How well do first-principles methods describe Rb7Mn12Sb12 (C2/m)?

Volume. Calculations give 30.23 Å³/atom with r2SCAN+rVV10. Experiment gives 30.92 Å³/atom (173 K, diffraction).